Computed values

| crystal | space group | case | functional | atomic volume [A^3/atom] | experiment |
|---|---|---|---|---|---|
| Ge3Y | Cmcm | +2.4% isotropic strain within the (010) plane | DFT (PBEsol) | 20.7 | - |
| Al3Au5PdZr3 | Imm2 | - | HSE06 hybrid DFT | 17.8 | - |
| MgS2Zn | Pmmn | - | PET-OMAD-S (machine-learned potential) | 16.6 | - |
| SrAg5In | I-4m2 | - | SevenNet-l3i5 (machine-learned potential) | 21.7 | - |
| BBa2ClN2 | R-3m | - | PET-OMAD-S (machine-learned potential) | 23.8 | - |
| Mg2PbSe4Zn | I-42m | - | WC | 28.3 | - |
| cubic spinel germanium nitride | - | -2% axial strain in the [001] direction | PET-OMAD-S (machine-learned potential) | 9.9 | - |
| CaO8SeZr2 | Cmmm | - | MACE-MPA-0 (machine-learned potential) | 12.7 | - |
| BiCsF6Rb2 | R3 | +1% isotropic strain within the (0001) plane | PET-MAD-S 1.6 (machine-learned potential) | 23.4 | - |
| Sr2ScSbO6 | Fm-3m | - | r²SCAN+D3(BJ) | 13.0 | - |
| AlCu | I41/amd | - | SG4 | 13.2 | AlCu (C2/m): volume = 14.03 Å³/atom (diffraction) |
| Ga3Ir2 | P-3m1 | - | BEEF-vdW | 16.4 | - |
| bismuth phosphate | Cmcm | external pressure of 2 GPa | PET-OMAD-S (machine-learned potential) | 13.0 | BiPO4 (P21/m) at ambient pressure: volume = 13.44 Å³/atom (diffraction) |
| Cu2HgSnS3Te | Cm | - | PET-MAD-S 1.6 (machine-learned potential) | 23.4 | - |
| PdPtSi2TiZr | I212121 | - | HSE06 hybrid DFT | 17.6 | - |
| Al5As2BiP2 | R3m | -1.5% isotropic strain within the (0001) plane | optB88-vdW | 23.4 | - |
| AuCl2HNa4 | P2/m | - | r²SCAN+D3(BJ)-ATM | 21.5 | - |
| titanium nitride | - | +1.2% isotropic strain within the (111) plane | GFN1-xTB (tight binding) | 9.3 | unstrained TiN (Fm-3m): volume = 9.49 Å³/atom (diffraction) |
| BaInO8Rh3Sr | R3m | - | PBE0-1/3 | 14.5 | - |
| Ge2Mo3SiTa3 | P-62m | - | SevenNet-0 (machine-learned potential) | 16.1 | - |
| tungsten monohydride | P63/mmc | - | r2SCAN meta-GGA | 8.8 | - |
| AgAsCdS4 | I-4 | - | MACE-MPA-0 (machine-learned potential) | 24.4 | - |
| Pd5SbSc | P4/mmm | - | SevenNet-l3i5 (machine-learned potential) | 17.6 | - |
| TiSn3SSe7 | P3m1 | - | HSE06+D3(BJ) | 23.2 | - |
| HZO | Pmn21 | -1.5% axial strain in the [100] direction | PET-OMAD-S (machine-learned potential) | 9.8 | - |
| Hf2N6Ti3Zr | C2/m | - | MS1 | 10.7 | - |
| AsBGaSb | Pmm2 | external pressure of 6 GPa | PET-MAD-S 1.6 (machine-learned potential) | 19.1 | - |
| Al3CuIn2Y3 | P-62m | - | DFT-LDA | 20.5 | - |
| InO6V3 | R3 | - | HSE06 hybrid DFT | 10.7 | - |
| CdSc2Se4 | P-42m | - | DFT (PBEsol) | 28.4 | - |
| MgCdHgZnTe4 | Pm | - | DFT (PBEsol) | 32.4 | - |
| niobium disulfide | R-3m | - | rVV10 | 20.5 | - |